compound & space group & case & method & remark & result & experiment \\
\hline
Nb1 Ta1 Ti1 & P3m1, trigonal & - & HSE & - & calculated band gap 0.00 eV & - \\
Ag1 Bi1 Sr2 & P4/mmm, tetragonal & starting from P4/mmm structure 1 & PET-OMAD-S (machine-learned potential) & - & energy of formation -0.53 eV/atom & - \\
Ba2 Hf1 Se4 & P2$_{1}$/m, monoclinic & shear strain of +2.25% between the [100] and [010] directions & MACE-MPA-0 (machine-learned potential) & - & energy relative to the unstrained cell -0.276 meV/atom; shear stress -0.082 GPa & - \\
Al2 As1 P1 & Pmn2$_{1}$, orthorhombic & +1.2% axial strain in the [010] direction & GGA-PBEsol & - & volume 21.8 Å³/atom & - \\
CaGeO$_{3}$ wollastonite & - & - & HSE & - & calculated band gap 5.38 eV & - \\
B2 Ca1 La1 Ni6 Pt2 & P6/mmm, hexagonal & (0001) biaxial strain, ε = +2% & vdW-DF & - & density of states within about 0.4 eV of the Fermi level 0.478 states/eV per atom & - \\
orthorhombic CaTiO3 & Pnma & - & GGA-PBEsol & - & volume 11.0 Å³/atom & volume = 11.17 Å³/atom (diffraction) \\
Co2 In1 U1 & Fm-3m, cubic & - & DFT-LDA & - & volume 15.4 Å³/atom & - \\
BeHgSi2N4 & C222 & - & PET-MAD-S 1.6 (machine-learned potential) & - & volume 15.1 Å³/atom & - \\
B3 N2 P2 Sb1 & P3m1, trigonal & - & MS-B86bl & - & density of states within about 0.2 eV of the Fermi level 0.126 states/eV per atom & - \\
β-Li$_{3}$N & - & shear strain of +3% between the [11-20] and [1-100] directions & GLLB-SC & - & hole mass (harmonic mean over directions) 1.213 m_e & - \\
Ir1 Mo3 Pt1 Ti1 W2 & Pm, monoclinic & - & rMS-RPBEl & doubtful: it includes the strain energy of another functional's geometry & energy of formation -0.22 eV/atom & - \\
La2YIn3S6 & C2/m & - & optB88-vdW & - & hole mass (harmonic mean over directions) 0.366 m_e & - \\
Hg2MgSSe2 & P-3m1 & on the lattice of Cd2MgSSe2 & GGA-PBEsol & - & density of states within about 0.2 eV of the Fermi level 0.398 states/eV per atom & - \\
C1 Mo1 N5 Nb1 W4 & Pm, monoclinic & - & r²SCAN+rVV10 & - & volume 10.3 Å³/atom & - \\
Al3 Fe1 Hf3 Pt2 & P-62m, hexagonal & - & HSE & - & volume 16.9 Å³/atom & - \\
P5 Ti1 Y4 & I4/m, tetragonal & - & GGA-PBEsol & - & energy of formation -1.51 eV/atom & - \\
Ga6AlBN4As4 & P1 & +1.5% biaxial strain in the (001) plane & GGA-PBEsol & - & energy relative to the unstrained cell 4.337 meV/atom; mean in-plane stress, positive in tension 2.892 GPa & - \\
Al2 Mg1 Se2 Te2 & C2, monoclinic & - & HSE03 & doubtful & hole mass (harmonic mean over directions) 0.871 m_e & - \\
Br3 K1 & R-3m, rhombohedral & - & r²SCAN0 & - & calculated band gap 4.15 eV & - \\
Al2 Ba3 Ge1 Si1 & C2/m, monoclinic & - & GGA-PBEsol & - & energy of formation -0.44 eV/atom & - \\
Ba6Zn2CdIn3 & Immm & - & GGA-PBEsol & - & volume 34.9 Å³/atom & - \\
C$_{28}$H$_{12}$F$_{4}$N$_{4}$O$_{2}$S$_{2}$ & P-1, triclinic & under 1 GPa & r²SCAN+D3(BJ) & doubtful: the cell isn't fully relaxed & hole mass (harmonic mean over directions) 1.272 m_e & - \\
PdAgSn4 & P4/mmm & - & r²SCAN & - & lattice constant a 4.628 Å; lattice constant c 6.740 Å; density 7.927 g/cm³; mean distance to the nearest neighbour 2.835 Å & - \\
Pb1 S4 Sb2 & R-3m, rhombohedral & - & r²SCAN+rVV10 & - & hole mass (harmonic mean over directions) 1.037 m_e; shear modulus (Hill average) 23.74 GPa; Young's modulus (Hill average) 59.43 GPa; elastic constant C11 95.83 GPa; elastic constant C12 30.80 GPa & - \\
Bi3 Ga1 S3 Te3 & Pm, monoclinic & (001) biaxial strain, ε = +2.4% & r²SCANh & - & calculated band gap 1.15 eV & - \\
A15 Nb$_{3}$Sn & Pm-3n, cubic & (001) biaxial strain, ε = +3% & GGA-PBEsol & - & volume 18.8 Å³/atom & unstrained Nb3Sn (Pm-3n): volume = 18.64 Å³/atom (diffraction) \\
Co1 Mn2 Si1 & F-43m, cubic & in the unit cell of Mn$_{2}$CoZn & r²SCAN & - & mean distance to the nearest neighbour 2.558 Å; mean distance from the Si site to its 8 nearest neighbours 2.558 Å & - \\
Nb1 Se2 & Pa-3, cubic & - & rVV10 & - & volume 22.6 Å³/atom & Nb1 Se2 (P-6m2): volume = 21.56 Å³/atom (diffraction) \\
Ir3 Se2 Te4 & C2/m, monoclinic & +1.5% axial strain in the [100] direction & r²SCAN & - & longest distance from Te to its first shell of neighbours 2.873 Å; mean transverse strain -0.470 % & - \\
C$_{2}$H$_{12}$F$_{6}$N$_{6}$Ti & C2/m, monoclinic & (001) biaxial strain, ε = -1.2% & rVV10 & - & calculated smallest direct gap 2.490 eV & - \\
As1 In4 Sb3 & I-42m, tetragonal & - & HSE & - & calculated smallest direct gap 0.258 eV & - \\